Simulation summary

formula	symmetry	system	theory	remark	result	measured
orthorhombic WSnO5	No. 31	+0.8% strain applied along the [001] axis	PET-OMAD-S (machine-learned potential)	-	V/N 14.1 Å³ per atom	-
cubic Co2P	No. 225	-	MACE-MPA-0 (machine-learned potential)	-	V/N 11.3 Å³ per atom	Co2P (Pnma): volume = 10.92 Å³/atom (diffraction)
orthorhombic Na3InO2	No. 47	-	MACE-MPA-0 (machine-learned potential)	-	ΘD (elastic) 338.5 K	-
cubic Al4P3N	No. 215	-	PBE	without LO-TO splitting	highest Γ-point phonon frequency 499 cm-1	-
LaCeTe6	-	free-standing 2D crystal, biaxial strain ε∥ = -0.5%	PBEsol	-	electron work function 4.71 eV	-
rock-salt MgO	-	uniaxially strained by -2.4% along [111], zero transverse strain	GW (G0W0@PBE)	-	computed bandgap energy 7.81 eV	unstrained MgO (Fm-3m): band gap = 7.8 eV
cubic AuPd	No. 221	lattice parameters set to PdCu values	PBEsol	without LO-TO splitting	highest Γ-point phonon frequency 269 cm-1	-
ordered PbS0.5Se0.5	-	free-standing 2D crystal	HSE06	doubtful	E_vac − E_CBM 2.82 eV	-
rock-salt LiCl	No. 225	-	r2SCAN	-	computed bandgap energy 7.31 eV	band gap = 9.4 eV (NaCl structure)
monoclinic ReWS2Se2	No. 6	(001) plane strained biaxially by +4.5%	PBE+D3(BJ)	doubtful: the average over energy may be far from the value at the Fermi level itself, and can even change the other way	electronic DOS in a window of about ±0.4 eV centered on the Fermi energy 0.426 states/eV per atom	-
tetragonal AlScLa2O6	No. 123	lattice parameters set to La2LuAlO6 values	PBEsol	-	computed minimum vertical band gap 2.733 eV	-
triclinic In2AgRbBr8	No. 2	at a pressure of 1 GPa	r2SCAN	-	V/N 30.2 Å³ per atom	-
Hf6GaSn	P-6m2	-	PBE	-	ρ 12.44 g/cm³; mean nearest-neighbour (NN) spacing 3.080 angstrom; lattice parameter a 6.197 angstrom; c-axis lattice parameter 5.057 angstrom; average distance from the Hf site to its 12 nearest neighbors 3.099 angstrom	-
monoclinic ordered GeSe0.25S0.75	No. 8	-	optB88-vdW	doubtful: it includes the strain energy of another functional's geometry	energy relative to the ordered R3m structure -1.882 meV atom⁻¹	-
BaNiSnTe4	I-4	-	PBE	-	V/N 32.2 Å³ per atom	-
InGa4AlSb6	R3	-	r2SCAN+D4	doubtful: the gap is so narrow that the bands may be inverted	effective mass of electrons 0.04 m0	-
hexagonal LuSi2	-	-	MACE-MPA-0 (machine-learned potential)	-	V/N 17.6 Å³ per atom	volume = 16.31 Å³/atom (diffraction)
TaNb3As2Sb2	Cm	-	PET-OMat-S (machine-learned potential)	without LO-TO splitting	highest Γ-point phonon frequency 270 cm-1	-
monoclinic NbGaNa8O8	No. 12	-	LDA	-	electronic DOS in a window of about ±0.4 eV centered on the Fermi energy 0.257 states/eV per atom	-
orthorhombic SnIn3	No. 65	(010) plane strained biaxially by -0.75%	LDA	-	V/N 24.9 Å³ per atom	-
orthorhombic SnGeSi2O8	No. 44	(001) plane strained biaxially by -1%	PBEsol	-	effective mass of electrons 0.31 m0	-
rhombohedral Ga5NP4	No. 160	-	MACE-MPA-0 (machine-learned potential)	-	heat of formation -0.32 eV per atom	-
baddeleyite TiO2	-	at a pressure of 16 GPa	Buckingham (force field)	-	V/N 9.0 Å³ per atom	TiO2 (P21/c) at ambient pressure: volume = 8.68 Å³/atom (diffraction)
Ge7Si	Amm2	+2.25% shear strain between [001] and [100]	Tersoff (force field)	without LO-TO splitting	highest Γ-point phonon frequency 422 cm-1	-